Calculations on yuanjiangite (SnAu) with DFT (PBEsol) yield a volume of 23.3 Å³ per atom. In experiments on it, the volume is 22.35 Å³/atom (diffraction).

Calculations on In3GaAs3P in Amm2 with r2SCAN+D3(BJ)-ATM yield a shear modulus (Hill average) of 33.78 GPa, a Young's modulus (Hill average) of 86.45 GPa, a Poisson's ratio (Hill average) of 0.280, a Vickers hardness (empirical estimate) of 5.101 GPa and a longitudinal speed of sound in a polycrystal of 4.546 km/s.